TaC [F-43m] by RPBE => enthalpy of formation -0.1 eV atom⁻¹; vs measured: TaC (Fm-3m): formation enthalpy = -143.6 kJ/mol (298 K)
CoNi [P4/mmm], +0.75% (001) biaxial strain by DFT (PBEsol) => DOS near EF (about ±0.2 eV) 1.190 states/eV per atom, spin polarisation of the electronic states near the Fermi level -72.69 %, largest atomic spin magnetic moment 1.647 Bohr magnetons, strain energy per atom 0.951 meV atom⁻¹, ⟨σ∥⟩ (tension positive) 2.182 GPa; vs measured: unstrained CoNi (alloy, Fm-3m): ordered moment = 1.8 μB (for Co, neutron diffuse scattering)
Ga2TeSe, ultrathin sheet, uniaxial ε = +1% along the shortest lattice translation by PET-OMat-S (machine-learned potential) => strain energy per atom 0.612 meV atom⁻¹, uniaxial stress as force per unit width (positive for tension) 0.578 N/m
Zn2SSe [P3m1], +1% biaxial strain in the (0001) plane by Stillinger-Weber (force field) => strain energy per atom 1.765 meV atom⁻¹, ⟨σ∥⟩ (tension positive) 1.318 GPa
CdMg2O3 [P3m1] by PBE0@PBE => calculated bandgap energy 3.1 eV
InGa2Al3N6 [P3m1], -1% uniaxial deformation along [0001] by DFT (PBEsol) => calculated smallest direct gap 1.293 eV
PbIrPAs [P3m1], +2% (0001) biaxial strain by PET-OMat-S (machine-learned potential) => average volume per atom 25 Å³ per atom
ZrTi2Hf2N5 [R3m], same cell size and shape as ZrTi2Nb2N5 by AM05 => DOS near EF (about ±0.2 eV) 0.336 states/eV per atom
PdNiTe4 [P2/m] by vdW-DF-C09 => average volume per atom 24 Å³ per atom
In4SeS3 [P-3m1], -1% (0001) biaxial strain by PBE+D3(BJ) => electron effective mass m* 0.13 m_0
Re2SeTe3 [P3m1] by rev-vdW-DF2 => ρ 9.445 g/cm³, average nearest-neighbour interatomic distance 2.648 Å, lattice parameter along the a axis 3.585 Å, c-axis lattice parameter 13.18 Å, average of the 6 shortest interatomic distances from the Re site 2.662 Å
Zn3S2Se [P3m1] by MACE-MPA-0 (machine-learned potential) => average volume per atom 21 Å³ per atom
CuTiN2 [P6_3/mmc] by WC => DOS near EF (about ±0.2 eV) 0.720 states/eV per atom
1T-ZrTe2 by DFT-LDA => elastic tensor component C13 16.03 GPa, elastic tensor component C33 55.00 GPa, elastic tensor component C44 20.50 GPa, ν_VRH 0.215
hcp Ni by r2SCAN meta-GGA => DOS near EF (about ±0.2 eV) 1.428 states/eV per atom, spin polarisation of the electronic states near the Fermi level -80.10 %, largest atomic spin magnetic moment 0.807 Bohr magnetons; vs measured: Ni (Fm-3m): ordered moment = 0.62 μB (for Ni, neutron scattering)
La2Ti2O7 pyrochlore, +2% (001) biaxial strain by DFT (PBE) => average volume per atom 13 Å³ per atom; vs measured: unstrained La2Ti2O7 (P21): volume = 12.65 Å³/atom (diffraction)
GeSb2Te4 [R-3m], +1% (0001) biaxial strain by WC => strain energy per atom 1.147 meV atom⁻¹, ⟨σ∥⟩ (tension positive) 0.552 GPa
MoGeSi [I4mm], +1.6% (001) biaxial strain by PET-OMat-S (machine-learned potential) => strain energy per atom 9.101 meV atom⁻¹, ⟨σ∥⟩ (tension positive) 6.214 GPa
zincblende ZnS, +1.2% (001) biaxial strain by DFT (PBE) => average volume per atom 20 Å³ per atom; vs measured: unstrained ZnS (F-43m): volume = 19.78 Å³/atom (diffraction)
Sc2GaN3 [P-3m1] by PET-OMat-S (machine-learned potential) => compression modulus 197 GPa
MnCoB2 [P2_1/m] by DFT (PBEsol) => average of the 7 shortest interatomic distances from the Mn site 2.136 Å
VHfZrNbO8 [I-4] by r2SCAN+D3(BJ) => average volume per atom 11 Å³ per atom
K5AgSe3 [P-62m], same cell size and shape as Rb5AgSe3 by DFT (PBE) => average nearest-neighbour interatomic distance 3.076 Å, avg. 1NN shell distance (K site) 3.489 Å
NaBaV2O6 [P4/mmm] by PBE+U => enthalpy of formation -2.5 eV atom⁻¹
Pb3CdTe4 [Imma], -0.8% (100) biaxial strain by DFT (PBEsol) => strain energy per atom 1.831 meV atom⁻¹, ⟨σ∥⟩ (tension positive) -1.106 GPa
NaCl-type KBr, at 1 gigapascals by PET-OMat-S+D3(BJ) (machine-learned potential) => average volume per atom 34 Å³ per atom; vs measured: KBr (Fm-3m) at ambient pressure: volume = 35.69 Å³/atom (diffraction)
Al2O3 [R-3] by DFT (PBEsol) => average volume per atom 9 Å³ per atom; vs measured: Al2O3 (R-3c): volume = 8.47 Å³/atom (diffraction)
Co4GeSi3 [R3], -1% uniaxial deformation along [11-20] by DFT-LDA => average volume per atom 11 Å³ per atom
SiGeO4 [Cmmm] by DFT-LDA => calculated smallest direct gap 3.347 eV
HfSiC2 [Cm] by DFT-LDA => ρ 7.924 g/cm³, average nearest-neighbour interatomic distance 1.944 Å, lattice parameter along the a axis 27.00 Å, unit-cell parameter b 3.254 Å, c-axis lattice parameter 5.511 Å, lattice angle β of the conventional cell 93.32 deg
Cd5S2Se2Te [I-4m2], +0.75% (100) biaxial strain by DFT (PBEsol) => c-axis lattice parameter 30.41 Å, ρ 5.383 g/cm³, average nearest-neighbour interatomic distance 2.605 Å, min. S–1NN distance 2.555 Å, largest S–ligand distance in the first coordination shell 2.565 Å, (100) out-of-plane strain -0.730 %
rutile NiF2, +1.6% (001) biaxial strain by r2SCAN+rVV10 => net spin moment 0.0 μB/atom